Simulation summary

formula, space group, system, experimental value, method, remark, highest optical phonon frequency at Γ [cm-1]
Pt5PdGeSi5, Pm, -, -, MACE-MPA-0 (machine-learned potential), without LO-TO splitting, 362
Ag2CuAl, P4/mmm, at 16 GPa, -, EAM (force field), without LO-TO splitting, 323
NiCl2, -, "2D sheet, +1.2% biaxial strain in its plane", -, PBE, without LO-TO splitting, 260
Li6MoO6, R-3, -, -, PBE, without LO-TO splitting, 742
Sr3CdF8, Pm-3m, -, -, PET-MAD-S 1.6 (machine-learned potential), without LO-TO splitting, 366
NbVCa2O6, P4/mmm, -, -, CHGNet 0.3.0 (machine-learned potential), without LO-TO splitting, 589
SnF2Br2, Cmmm, +1.2% biaxial strain in the (010) plane, -, rVV10, without LO-TO splitting, 353
GaIn2N2As, Imm2, -, -, MACE-MPA-0 (machine-learned potential), without LO-TO splitting, 508
NiAs-type BiNi, -, "+2% uniaxial strain along [0001], other dimensions held", -, LDA, without LO-TO splitting, 204
Nb3Ru3CN5, P4mm, -, -, PET-OMat-S (machine-learned potential), without LO-TO splitting, 667
Co3CdO4, P3m1, -, -, PET-OMat-S (machine-learned potential), not the ground state; without LO-TO splitting, 535
cubic ZrO2, Fm-3m, at 16 GPa, "ZrO2 (monoclinic, P21/c) at ambient pressure: highest zone-centre phonon = 753 cm⁻¹ (powder, Raman spectroscopy)", rigid-ion Morse (force field), without LO-TO splitting, 768
B5N2As3, Imm2, -, -, GFN1-xTB (tight binding), without LO-TO splitting, 883
Nb2Ti3ZrN6, P4/mmm, -, -, PET-OMat-S (machine-learned potential), without LO-TO splitting, 604
delta-NbN, -, -, -, optB88-vdW, without LO-TO splitting, 373
AlInPSb, P3m1, on the lattice of InAlAsSb, -, PBEsol, without LO-TO splitting, 378
Au2Th, P6/mmm, -, -, SevenNet-0 (machine-learned potential), without LO-TO splitting, 121
GaTlSe2, -, 2D sheet, -, PET-OMAD-S (machine-learned potential), without LO-TO splitting, 249
SnNaP, P63mc, +2% biaxial strain in the (10-10) plane, -, PBE, without LO-TO splitting, 303
Ga2LuScO6, P-3m1, -, -, MACE-MPA-0 (machine-learned potential), without LO-TO splitting, 651
dolomite-type SrB2SnO6, -, -, -, PBE, without LO-TO splitting, 1194
Ca3SnNb2O9, P-3m1, -, -, SevenNet-l3i5 (machine-learned potential), without LO-TO splitting, 783
cubic AlCs3F6, Fm-3m, +0.5% uniaxial strain along [110], -, r2SCAN, without LO-TO splitting, 566
2H-WSe2, P63/mmc, -, highest zone-centre phonon = 310 cm⁻¹ (resonant Raman scattering), MACE-MPA-0+D3(BJ) (machine-learned potential), without LO-TO splitting, 298